Computed values

- Y3Mg3CuAuGa in P-6: r2SCAN meta-GGA volume per atom 22 Å^3/atom
- K2Sr2PuO6 in C2/m: r2SCAN+U volume per atom 19 Å^3/atom
- FN3O2S4 in P2_1/c, #14: r2SCAN+rVV10 volume per atom 16 Å^3/atom
- LiPb2Sr2 in C2/m, #12: r2SCAN meta-GGA volume per atom 32 Å^3/atom
- O4RbSrTa in P2_1/m, #11: r2SCAN meta-GGA volume per atom 21 Å^3/atom
- BaMg2SiZn in I4mm, #107: r2SCAN meta-GGA volume per atom 25 Å^3/atom
- C20H10ClFN2O in P-1, #2: r2SCAN+rVV10 volume per atom 10 Å^3/atom
- CuHoS2 in Pnma, #62: r2SCAN meta-GGA volume per atom 20 Å^3/atom [measured: volume = 20.76 Å³/atom (diffraction)]